Simulation summary

Measurements on CaSnO3 (Pnma) find a shear modulus of 89.3 GPa (powder, ultrasonic interferometry).
Q: What does HSE06+D3 give for perovskite calcium tin oxide?
A: The rigidity modulus μ of the isotropic aggregate is 93.8 GPa, the isotropic Young's modulus is 239 GPa, the orientation-averaged Poisson's ratio is 0.274, the C11 is 322 GPa, the C12 is 109 GPa and the C13 is 130 GPa.

In the lab, Ti4Ni2O (phase not stated) shows a Young's modulus of 261.9 GPa (reaction phase in brazed joint, nanoindentation).
Q: What does BEEF-vdW give for η-carbide-type Ti4Ni2O?
A: The rigidity modulus μ of the isotropic aggregate is 72.0 GPa, the isotropic Young's modulus is 189 GPa, the orientation-averaged Poisson's ratio is 0.311, the C11 is 265 GPa, the C12 is 118 GPa and the C13 is 118 GPa.